First-principles data

formula & symmetry & case & measured & functional & remark & result \\
\hline
LaLuNbO$_8$Ta & P2, no. 3 & -2% biaxial strain parallel to (010) & - & PBEsol & - & calculated minimum direct energy gap 3.619 eV \\
HfO$_8$Sn$_3$ & C222, no. 21 & -1.5% biaxial strain parallel to (001) & - & PBE0@PBE & - & calculated bandgap 5.0 eV \\
MoS$_2$Se$_2$W & P-6m2, no. 187 & -2.4% biaxial strain parallel to (0001) & MoS2Se2W (alloy, P63/mmc): optical gap = 1.74 eV (nanostructure, UV-Vis absorbance) & PBE & - & calculated bandgap 1.0 eV \\
Al$_6$As$_3$PSb$_2$ & P3m1, no. 156 & - & - & PBE & - & D(E) averaged from about 0.4 eV below to about 0.4 eV above E$_F$ 0.330 states/eV per atom \\
IrNi3Ge2Si2 & Pm & +1% biaxial strain in the (001) plane & - & PBEsol & - & first-shell Ge bond distance (max.) 2.811 Å; lattice strain Δd/d$_0$ of the (001) planes -1.056 % \\
GeNiPdSi & Pmc2$_1$, no. 26 & -1.2% axial strain in the [100] direction & - & PBE & - & D(E) averaged from about 0.2 eV below to about 0.2 eV above E$_F$ 0.253 states/eV per atom \\
MoS$_8$Sn$_3$ & R-3m, no. 166 & -1.2% biaxial strain parallel to (11-20) & - & rev-vdW-DF2 & doubtful: differences from other cells or methods may come from unequal k-meshes, smearings or other settings & total magnetic moment per atom 0.1 μ_B/atom \\
Co$_4$Fe$_2$PbSi & R-3m, no. 166 & -0.5% biaxial strain parallel to (0001) & - & PBE & - & total magnetic moment per atom 1.2 μ_B/atom \\
N$_8$PbSi$_5$ & Pm, no. 6 & - & - & GFN1-xTB (tight binding) & - & cell volume per atom 12 Å³ per atom \\
Al$_2$O$_6$SrZr & R32, no. 155 & - & - & MACE-MPA-0 (machine-learned potential) & - & wavenumber of the lowest-lying optical phonon at the Brillouin zone centre (negative if imaginary) -235.9 cm⁻¹ \\
Ga$_4$S$_3$Se & P3m1, no. 156 & -0.75% biaxial strain parallel to (0001) & - & PBE+D3 & - & hole conductivity effective mass (directional harmonic mean) 0.357 m_0 \\
MoS$_4$W & R3m, no. 160 & +3% axial strain in the [11-20] direction & - & PBE+D3(BJ) & - & avg. transverse strain ε$_T$ -0.668 % \\
rhombohedral bismuth & - & - & volume = 34.99 Å³/atom (4 K, diffraction) & LDA & - & cell volume per atom 34 Å³ per atom \\
Hf$_2$Se$_8$VZr & P-3m1, no. 164 & +1% biaxial strain parallel to (0001) & - & PBE+D3(BJ) & - & lattice strain Δd/d$_0$ of the (0001) planes -0.524 % \\
HfN$_3$P & Amm2, no. 38 & - & - & r2SCAN & - & calculated minimum direct energy gap 1.220 eV \\
Al$_2$N$_3$Sc & P6$_3$mc, no. 186 & - & - & AM05 & - & ⟨ε$_∞$⟩ 5.521; long-wavelength index of refraction (isotropic average) 2.350; birefringence Δn (n$_e$ − n$_o$) -0.003 \\
RbHg4As3 & P4/mmm & - & - & PET-OMat-S (machine-learned potential) & doubtful: it relaxed to a cell whose proportions differ from the given one's by over 8% & second-order elastic constant C$_{44}$ 5.56 GPa; Voigt-Reuss-Hill Poisson ratio ν$_{VRH}$ 0.407; longitudinal sound velocity v$_l$ (polycrystalline) 2.153 km s⁻¹; polycrystalline transverse sound velocity 0.851 km s⁻¹; Debye temperature from elastic constants 94.84 K \\
Ge$_2$SbScTe$_5$ & P3m1, no. 156 & - & - & rev-vdW-DF2 & - & a 4.215 Å; c 17.06 Å; density 6.010 g cm⁻³; nearest-neighbor distance averaged over all atoms 2.932 Å; shortest Ge nearest-neighbour distance 2.907 Å; first-shell Ge bond distance (max.) 3.098 Å \\
Mo$_3$S$_8$W & P-6m2, no. 187 & -1.5% axial strain in the [11-20] direction & - & r2SCAN & doubtful & effective mass of electrons 0.56 m_0 \\
Cs2PbF6 & Fm-3m & - & - & PBE & - & total (electronic + ionic) dielectric constant 8 \\
Co$_3$Fe$_2$Pt$_3$ & P4mm, no. 99 & +0.8% biaxial strain parallel to (001) & - & PBEsol & - & lattice strain Δd/d$_0$ of the (001) planes -0.995 % \\
paraelectric cesium dihydrogen phosphate & - & under biaxial strain of +1.5% in the (001) plane, other dimensions fixed & - & PBE & - & effective mass of electrons 0.49 m_0 \\
O$_6$Sr$_2$TiZr & I4/m, no. 87 & at 6 GPa & - & PBE & - & cell volume per atom 13 Å³ per atom \\
GeSi$_2$ & P-3m1, no. 164 & +3.6% biaxial strain parallel to (0001) & - & Tersoff (force field) & - & energy difference ΔE with respect to the unstrained lattice 32.55 meV atom⁻¹; average in-plane stress (σ$_{xx}$ + σ$_{yy}$)/2 (tensile > 0) 6.579 GPa \\
MoSe$_7$TeW$_3$ & Pm, no. 6 & +1.5% biaxial strain parallel to (001) & - & MACE-MPA-0+D3(BJ) (machine-learned potential) & - & cell volume per atom 22 Å³ per atom \\
In$_4$SSe$_2$Te & P3m1, no. 156 & P3m1 ordering, 25% unlike pairs & - & r²SCAN+rVV10 & - & calculated bandgap 0.6 eV \\
GaN5O14 & I-4 & at 4.5 GPa & - & rev-vdW-DF2 & doubtful & hole conductivity effective mass (directional harmonic mean) 5.285 m_0 \\
HfKLaNbO$_6$ & F-43m, no. 216 & - & - & PBEsol & - & cell volume per atom 13 Å³ per atom \\
6H-silicon carbide & P6$_3$mc, no. 186 & +2% biaxial strain parallel to (0001) & unstrained SiC (6H, P63mc): electron mass = 0.61 m_e & PBEsol & - & effective mass of electrons 0.44 m_0 \\
Ba2SnTi3O9 & P4/mmm & - & - & PBEsol & - & effective mass of electrons 0.60 m_0 \\
α-gallium(III) oxide & - & - & - & r2SCAN & - & second-order elastic constant C$_{33}$ 376.8 GPa; second-order elastic constant C$_{44}$ 87.58 GPa \\
Sn3Pb2Si & Cm & - & - & PET-OMat-S (machine-learned potential) & - & Hill shear modulus 15.70 GPa; VRH Young's modulus 40.95 GPa; Voigt-Reuss-Hill Poisson ratio ν$_{VRH}$ 0.304; longitudinal sound velocity v$_l$ (polycrystalline) 2.999 km s⁻¹; polycrystalline transverse sound velocity 1.591 km s⁻¹; Debye temperature from elastic constants 160.8 K \\